Calculated properties

With PBE, we obtain for LiSiBO4 [Pc] a V/N of 9.7 Å3/atom. When LiSiBO4 (I-4) is measured, the volume is 9.29 Å³/atom (diffraction).
With r2SCAN, we obtain for MnPd₅Au₂ [P4/mmm, No. 123] an occupied Au d-band center of -4.16 eV.